First-principles data

crystal, space group, theory, remark, highest-frequency Γ mode without LO–TO splitting [cm^-1], measured
cubic Co3O4, -, revPBE, without LO-TO splitting, 608, "highest zone-centre phonon 697 cm⁻¹ (spinel, powder, Raman)"
monoclinic CuO, C2/c, rev-vdW-DF2, without LO-TO splitting, 525, "highest zone-centre phonon 633.5 cm⁻¹ (monoclinic tenorite, powder, in situ Raman)"
CInTi2, P63/mmc, optB88-vdW, without LO-TO splitting, 622, -
KV4O10, Cmcm, "PET-OMat, harmonic, on a structure that the potential relaxed and DFT didn't", without LO-TO splitting, 1028, -
fluorite CdF2, -, BEEF-vdW, without LO-TO splitting, 283, "highest zone-centre phonon 315 cm⁻¹ (300 K, Raman scattering)"
wakefieldite (O4VY), -, r2SCAN+rVV10, without LO-TO splitting, 920, "highest zone-centre phonon 891 cm⁻¹ (powder, FT-Raman)"
pyrochlore Nd2O7Zr2, -, DFT (PBEsol), without LO-TO splitting, 742, -
AlN, F-43m, optB88-vdW, without LO-TO splitting, 646, "AlN (F-43m): highest zone-centre phonon 646 cm⁻¹ (film, infrared spectroscopic ellipsometry)"
AlSb, F-43m, B3LYP, without LO-TO splitting, 307, highest zone-centre phonon 319 cm⁻¹ (infrared reststrahlen reflectivity)
K3SbS4, Cmc21, revPBE+D3, without LO-TO splitting, 365, "highest zone-centre phonon 390 cm⁻¹ (powder, Raman)"
hausmannite (Mn3O4), -, r2SCANh, without LO-TO splitting, 664, "highest zone-centre phonon 660 cm⁻¹ (tetragonal spinel, single crystal, 300 K, Raman scattering)"
wulfenite (MoO4Pb), -, r2SCANh, without LO-TO splitting, 906, "highest zone-centre phonon 866 cm⁻¹ (powder, Raman)"
zero-dimensional perovskite Cs4PbBr6, R-3c, "PET-OMAD, harmonic, on a structure that the potential relaxed and DFT didn't", without LO-TO splitting, 120, "Cs4PbBr6 (R-3c): highest zone-centre phonon 126 cm⁻¹ (film, Raman spectroscopy)"
alpha-MoO3, Pnma, HSE06+D3, D3 may have made this false; without LO-TO splitting, 1107, "highest zone-centre phonon 1004 cm⁻¹ (298 K, b_u Mo-O1 stretch, infrared spectroscopy)"
honeycomb IrNa2O3, -, "PET-OMat, harmonic, on a structure that the potential relaxed and DFT didn't", without LO-TO splitting, 546, -
brucite Mg(OH)2, P-3m1, "PET-MAD, harmonic, on a structure that the potential relaxed and DFT didn't", without LO-TO splitting, 3851, "highest zone-centre phonon 3697 cm⁻¹ (brucite, powder, FTIR)"